Calculated properties

ordered Zr0.5Ti0.5N (#123) by HSEsol => theoretical E_gap 0.00 eV
Na3As-type sodium antimonide, ε_biax = -2.4% in the (11-20) plane by HSE06@PBE => theoretical E_gap 1.15 eV; vs experiment: unstrained Na3Sb (α, P63/mmc): band gap 1.1 eV
ScPb2BiO6 (Fm-3m) by PBEsol => theoretical E_gap 1.94 eV
Mg4ZnS5 (C2/m) by PBEsol => theoretical E_gap 1.91 eV
HgZn3S4 (P3m1), +0.75% biaxial strain in the (0001) plane by PBEsol => theoretical E_gap 0.68 eV
ordered PbS0.75Se0.25 (#123) by HSE06 => theoretical E_gap 0.61 eV
MoSSe (#187) by HSE06 => theoretical E_gap 1.05 eV; vs experiment: MoSSe (P3m1): band gap 1.96 eV (film, 1 layer, 13 K, scanning tunnelling spectroscopy)
h-boron nitride (#194), -0.8% [1-100] uniaxial strain by r2SCAN => theoretical E_gap 4.15 eV; vs experiment: unstrained BN (hexagonal, P63/mmc): band gap 6.4 eV (approximate)
titanium monosilicide (TiSi) (#65), +1.6% axial strain along [001] at fixed cross-section by PBE => theoretical E_gap 0.00 eV; vs experiment: unstrained TiSi (Pnma): band gap 0 eV (metallic, no gap)
SbGaSe2Te (#160) by PBE+D3(BJ) => theoretical E_gap 0.00 eV
ordered In0.5Al0.5N (#33), +2% [010] uniaxial strain by HSE06 => theoretical E_gap 2.71 eV; vs experiment: In0.5Al0.5N (alloy, wurtzite, P63mc): optical gap 2.56 eV (film, sputtered on sapphire, degenerate n-type 10^20-10^21 cm-3, Burstein-Moss shifted)
one-dimensional long-period superstructure PdCu3 (#123) by vdW-DF-C09 => theoretical E_gap 0.00 eV; vs experiment: PdCu3 (Fm-3m): band gap 0 eV (a metal, no gap)
Y2Al3BN6 (#8) by r2SCAN => theoretical E_gap 2.48 eV
ordered In0.5Al0.5As0.25Sb0.75 (#44), at 2 GPa by PBEsol => theoretical E_gap 0.00 eV
SnCdSe2, atomically thin sheet, at the lattice parameters of SnGeSe2 by HSE06 (remark: doubtful: the step to a band edge, which was taken from another method's bands, may not hold here) => theoretical E_gap 0.32 eV
Li2TiWO6 (#146), at the lattice parameters of Li2HfWO6 by PBEsol+U => theoretical E_gap 2.99 eV
cristobalite-type BPO4 (I-4) by GLLB-SC => theoretical E_gap 11.55 eV
orthorhombic nickel monosilicide (#62), +2.4% [001] uniaxial strain by PW91 => theoretical E_gap 0.00 eV; vs experiment: unstrained NiSi (Pnma): band gap 0 eV (a metal, no gap)
alpha-quartz silica (#152), ε_biax = +1% in the (11-20) plane by HSE03 => theoretical E_gap 7.19 eV; vs experiment: unstrained SiO2 (quartz, P3121): band gap 9.0 eV (approximate)
ordered ZrGe0.5Si0.5O4 (#35) by optB86b-vdW => theoretical E_gap 2.47 eV
CaZn2 (#74) by PBE+D3 => theoretical E_gap 0.00 eV
Mo2Se3Te (Imm2) by LDA => theoretical E_gap 0.76 eV; vs experiment: Mo2Se3Te (alloy, P63/mmc): optical gap 1.42 eV (1 layer, photoluminescence peak)
stannous fluoride (SnF2) (#225) by GW (G0W0@PBE) => theoretical E_gap 4.79 eV
ordered Ge0.2Si0.8 (#8) by GFN1-xTB (tight binding) => theoretical E_gap 0.40 eV; vs experiment: Ge0.2Si0.8 (alloy, amorphous): optical gap 1.62 eV (film, hydrogenated (a-Si1-xGex:H), glow discharge)